{"compound": "Ba2Zn2PAsO", "space_group": "Cm", "system": "(010) surface, 4.0 Å film", "method": "r²SCAN", "surface energy [J/m²]": 0.83}
{"compound": "triclinic Rb₂AgPS₄", "space_group": "P-1", "system": "neutral vacancy on the sulfur sublattice (site 2 of 4), 32 atoms per supercell", "method": "DD-r2SCANH", "computed widest gap near the Fermi level [eV]": 4.257, "computed gap between filled and empty levels [eV]": 4.257, "lab value": "undoped Rb2AgPS4 (P-1): band gap = 2.6 eV (298 K, diffuse reflectance)"}
{"compound": "NaCoF3", "space_group": "Pnma", "system": "(001) surface, 10.7 Å film", "method": "GGA-PBEsol", "remark": "not the ground state", "surface energy [J/m²]": 0.51}
{"compound": "Mo2STe3", "space_group": "P-6m2", "system": "neutral Mo-on-Te antisite (site 1 of 3), 48-atom cell", "method": "r2SCAN+rVV10", "remark": "doubtful: the moment doesn't fit the electron count, so bands are partly filled on this k-mesh", "net spin moment of the cell [μB]": 1.877, "largest spin moment on one atom [μB]": 1.076}
{"compound": "Y4Sc3InN8", "space_group": "R3m", "method": "r²SCAN", "lattice constant a [Å]": 3.347, "lattice constant c [Å]": 65.08}
{"compound": "(11-20) trigonal MgCd₂SSe₂ surface", "space_group": "P3m1", "system": "film 3.9 angstroms in thickness", "method": "HSE", "ionization energy [eV]": 6.46}
{"compound": "InSnBr3", "space_group": "R3c", "system": "Pb substituting for In, 1 in 6", "method": "HSE", "remark": "doubtful: it includes the strain energy of another functional's geometry", "substitution energy [eV]": 1.33}
{"compound": "monoclinic Sc₄CNSeS", "space_group": "P2/m", "method": "r²SCAN", "density of states within about 0.4 eV of the Fermi level [states/eV per atom]": 0.269, "energy of mixing from Sc4CNSe2 and Sc4CNS2 in the P2/m structure [meV/atom]": 9.156}
{"compound": "(100) tetragonal Ti₃Ag surface", "space_group": "P4/nmm", "system": "film 8.6 angstroms in thickness", "method": "PET-OMAD-S (machine-learned potential)", "surface energy [J/m²]": 1.91}
{"compound": "La6CoZn2", "space_group": "P-62m", "system": "neutral Co interstitial, 27-atom cell, from the pure elements", "method": "HSE", "remark": "doubtful: it includes the strain energy of another functional's geometry", "formation energy [eV]": 0.70}
{"compound": "MgSiPAs", "space_group": "Cc", "system": "(010) surface, 16.5 Å film", "method": "LDA", "ionization energy [eV]": 5.45}
{"compound": "(110) tetragonal WCo₅Al₄ surface", "space_group": "P4/mmm", "system": "film 5.9 angstroms in thickness", "method": "HSE", "remark": "doubtful: it includes the strain energy of another functional's geometry", "surface energy [J/m²]": 2.80}
{"compound": "trigonal Sn₄GeSe₁₀", "space_group": "P-3m1", "system": "neutral lithium interstitial defect, 45 atoms per supercell", "method": "rVV10", "density of states within about 0.4 eV of the Fermi level [states/eV per atom]": 0.284}
{"compound": "(001) orthorhombic bismuth manganite surface", "system": "film 5.4 angstroms in thickness", "method": "PBEsol+DMFT", "largest lasting moment of a d shell in the paramagnet [μB]": 3.896, "largest instantaneous moment of a d shell [μB]": 3.979}
{"compound": "tetragonal Cs₂TeCl₄Br₂", "space_group": "I4/mmm", "system": "neutral vacancy on the chlorine sublattice, 36-atom host supercell, chemical potentials taken from the elemental phases", "method": "r²SCAN", "formation energy [eV]": 1.99}
{"compound": "NbMn4P2", "space_group": "P42/mnm", "system": "(100) surface, 6.7 Å film", "method": "GGA-PBEsol", "remark": "doubtful", "density of states within about 0.2 eV of the Fermi level [states/eV per atom]": 0.723, "spin polarisation near the Fermi level [%]": 5.37, "largest spin moment on one atom [μB]": 3.233}
{"compound": "hexagonal germanium diiodide", "space_group": "P6₃mc", "system": "two-dimensional crystal, 1-layer slab", "method": "rev-vdW-DF2", "computed smallest direct gap [eV]": 2.638, "lab value": "bulk GeI2 (P-3m1): band gap = 2.59 eV (optical measurement)"}
{"compound": "hexagonal platinum disulfide", "space_group": "P6₃mc", "system": "two-dimensional crystal, 2 monolayers", "method": "r2SCAN+D3(BJ)", "cleavage energy [J/m²]": 0.43}
{"compound": "monoclinic TiAg₂Cu₃Al₄", "space_group": "Cm", "system": "substitutional cadmium on the silver site (13-fold site), 1 in every 6 substituted", "method": "TM", "remark": "doubtful: it includes the strain energy of another functional's geometry", "substitution energy [eV]": 0.35}
{"compound": "(001) orthorhombic WCr surface", "space_group": "Imma", "system": "film 4.3 angstroms in thickness", "method": "BLYP", "density of states within about 0.2 eV of the Fermi level [states/eV per atom]": 1.127}
{"compound": "orthorhombic YNiAl₃", "space_group": "Pnma", "method": "HSE", "computed band gap [eV]": 0.00}
{"compound": "(10-10) trigonal Hf₂Pd₃In surface", "space_group": "P-3m1", "system": "film 12.0 angstroms in thickness", "method": "WC", "density of states within about 0.2 eV of the Fermi level [states/eV per atom]": 0.686}
{"compound": "(11-20) rhombohedral HgGa₄As₄S surface", "space_group": "R3m", "system": "film 6.0 angstroms in thickness", "method": "r²SCAN", "computed smallest direct gap [eV]": 1.078}
{"compound": "tetragonal Zr₂WSi₂", "space_group": "P4/mbm", "system": "neutral vacancy on the tungsten sublattice, 30 atoms per supercell", "method": "r²SCAN", "density of states within about 0.4 eV of the Fermi level [states/eV per atom]": 0.378}
{"compound": "sillimanite (Al₂SiO₅)", "system": "substitutional iron on the aluminum site (6-fold site), 1 in every 8 substituted", "method": "r²SCAN", "substitution energy [eV]": 4.55}
{"compound": "rhombohedral VMo₄", "space_group": "R-3m", "method": "SevenNet-0 (machine-learned potential)", "volume [Å³ per atom]": 15.4}
{"compound": "trigonal SrCa₃Cu₄", "space_group": "P3m1", "system": "substitutional tantalum on the calcium site (site 3 of 3), 1 in every 12 substituted", "method": "r²SCAN", "lattice constant a [Å]": 4.155, "lattice constant c [Å]": 14.42, "mean distance from the doped site to its 6 nearest neighbours [Å]": 2.631, "change in volume per atom [%]": -2.920}
{"compound": "tetragonal MgRh₄Zn₂In", "space_group": "P4/mmm", "system": "substitutional aluminum on the magnesium site, 1 in every 4 substituted", "method": "r2SCAN+SOC", "substitution energy [eV]": -1.63}
{"compound": "Ti4Mo2Si5", "space_group": "C2/c", "system": "As substituting for Si (next to 4 Mo, 2 Si and 4 Ti), 1 in 20", "method": "r2SCAN+SOC", "remark": "doubtful: it includes the strain energy of another functional's geometry", "substitution energy [eV]": 0.64}
{"compound": "monoclinic In₈Al₄P₆Sb₅As", "space_group": "Cm", "method": "r²SCAN", "energy of mixing from In4Al2P3As3 and In4Al2P3Sb3 in the P3m1 structure [meV/atom]": 5.650}
{"compound": "MgSnSi2O6", "space_group": "R3", "system": "sheet, 2 layers", "method": "HSE06+D3", "remark": "doubtful", "ionization energy [eV]": 4.22}
{"compound": "monoclinic Sn₅Te₆", "space_group": "C2/m", "method": "r2SCAN+D3(BJ)-ATM", "density of states within about 0.4 eV of the Fermi level [states/eV per atom]": 0.458}